Benchmark for rock-salt SnTe (Fm-3m)

Band gap: calculated: HSEsol 0.07 eV; PBEsol 0.00 eV; r2SCAN+D3 0.07 eV; PBE0 0.87 eV; mBJ 0.26 eV; LAK, on the r2SCAN+rVV10 structure 0.05 eV; B3LYP 0.98 eV; GW (G0W0@HSE06) 0.22 eV; HSE06 0.23 eV; LDA 0.00 eV; HSE03 0.00 eV; LDA+SOC 0.20 eV; PBE 0.00 eV; B3LYP, on the r2SCAN structure 0.76 eV | experiment: 0.2 eV; 0.18 eV (rock salt); 0.3 eV (0 K)